Calculated properties

| compound | symmetry | theory | cell length a [Å] | observed |
|---|---|---|---|---|
| L21 Ni₂MnIn | - | revPBE | 6.110 | a = 6.069 Å (cubic L2_1 austenite, powder, 300 K, XRD) |
| Tb₃Fe₅O₁₂ | Ia3̄d | r2SCAN+D3 | 12.345 | a = 12.45 Å (garnet) |